DFT results

[DFT-HSE06] CuPdSr2As2 (No. 187), (11-20)-oriented surface, film thickness 8.4 Å: theoretical E_gap = 0.0 eV
[CAM-B3LYP] InMgAsSe (No. 160): theoretical E_gap = 3.7 eV
[HISS] SnGe3Si2N8 (No. 12), neutral silicon-on-germanium antisite defect (SiGe) (6-fold site), 28-atom simulation cell: theoretical largest energy gap near the Fermi level = 3.859 eV, theoretical E_gap (HOMO-LUMO) = 3.859 eV
[mBEEF] NiRh2Ta (No. 139), (1 0 0)-oriented surface, film thickness 7.7 Å: density of states within about 0.2 eV of the Fermi energy = 0.876 states/eV per atom
[DFT-PBEsol] Zn12Co2IrRu (No. 42): theoretical E_gap = 0.0 eV
[r2SCAN+D3(BJ)-ATM] TaTlSe3 (No. 62), (0 0 1)-oriented surface, film thickness 14.7 Å: ionisation energy = 5.3 eV
[r2SCAN+rVV10] ordered PbS0.75Se0.25 (No. 65), neutral interstitial oxygen atom (O_i), 32-site supercell, all Δμ = 0 relative to the elemental phases (remark: doubtful: it includes the strain energy of another functional's geometry): E_f = -0.4 eV
[r2SCAN+D3(BJ)] AgScP2Se6 (No. 163): theoretical lowest direct band-gap energy E_dir = 1.818 eV
[EV93] Ir2Hf2Ca (No. 139), (1 0 0)-oriented surface, film thickness 6.6 Å: electron work function = 3.3 eV
[DFT (LDA)] CoNi (P-6m2): density of states within about 0.4 eV of the Fermi energy = 1.165 states/eV per atom, DOS spin polarization near E_F = -63.94 %, highest spin moment of any atom = 1.612 μB, MCA energy (positive for easy-axis anisotropy) = 0.068 meV atom⁻¹, magnetocrystalline anisotropy constant K (K > 0 for an easy axis) = 1.056 MJ/m³, orbital magnetic moment of the most magnetic element = 0.074 μB; vs measured: Co0.5Ni0.5 (alloy, Fm-3m): magnetic anisotropy constant = -0.0108 MJ/m³ (293 K, K1; composition in %); CoNi (alloy, Fm-3m): ordered moment = 1.8 μB (for Co, neutron diffuse scattering)
[DFT-PBEsol] ZnHgCdS3 (No. 4), (1 0 0)-oriented surface, film thickness 18.1 Å: ionisation energy = 5.8 eV
[DFT-r2SCAN] PdCo (No. 187), (11-20)-oriented surface, film thickness 4.0 Å: density of states within about 0.2 eV of the Fermi energy = 0.897 states/eV per atom, highest spin moment of any atom = 2.320 μB
[vdW-DF3-opt1] SiN (No. 58) (remark: doubtful: it includes the strain energy of another functional's geometry): formation energy per atom = -1.0 eV/atom
[PET-OMAD-S (machine-learned potential)] CdAs2 (P41212): cell volume per atom = 27 Å3/atom
[r2SCAN+D4] Zn2Cd2S3Se (No. 160), (11-20)-oriented surface, film thickness 10.0 Å: theoretical E_gap = 2.1 eV
[DFT-HSE06] Cd6S4TeSe (No. 5) (remark: doubtful: it includes the strain energy of another functional's geometry): ΔE_mix vs. C2/c Cd3S2Se and C2/c Cd3S2Te = 2.255 meV atom⁻¹
[DFT-PBEsol] Zn2Au2Pd3Ni (No. 69): net spin moment = 0.1 μ_B/atom
[DFT-PBEsol] Bi5InCa2 (No. 139), neutral calcium-on-indium antisite defect (CaIn), 32-atom simulation cell: density of states within about 0.4 eV of the Fermi energy = 0.505 states/eV per atom
[DFT-PBEsol] Pt3SeTe5 (No. 157): density of states within about 0.4 eV of the Fermi energy = 0.385 states/eV per atom
[PET-OMAD-S (machine-learned potential)] Al2W3Nb3 (No. 155): elastic modulus C44 = 100.5 GPa, frequency of the highest optical mode at Γ in the computed cell = 312.7 cm⁻¹, Poisson's ratio ν_H in the Hill approximation = 0.304, longitudinal sound velocity v_l (polycrystalline) = 5.176 km/s, polycrystalline transverse sound velocity = 2.744 km/s, elastic Debye temperature θ_D = 361.9 K
[r2SCAN+rVV10] MgSc3Ni2 (P4/mmm), (110) surface, 6.7 Å film (remark: doubtful): density of states within about 0.2 eV of the Fermi energy = 0.719 states/eV per atom
[r2SCAN+SOC] Zn2AgLa (No. 225), (1 1 0)-oriented surface, film thickness 4.8 Å: E_surf = 0.8 J m⁻²
[DFT (LDA)] fergusonite TaYO4 (No. 15), cadmium-on-tantalum substitution (CdTa), site fraction 1/4: total spin magnetic moment of the cell = 2.997 μB, highest spin moment of any atom = 0.406 μB
[B3LYP] PbMgP2 (No. 122): theoretical E_gap = 1.2 eV